{"formula": "AlSb", "sg": "F-43m", "case": "(110) surface", "xc": "r2SCAN+rVV10", "ionization potential [eV]": 5.10, "measured": "ionisation energy = 5.22 eV ((110) face)"}
{"formula": "rhombohedral RuRh4", "sg": "R-3m", "xc": "r²SCAN", "shear modulus [GPa]": 174, "Young's modulus [GPa]": 436}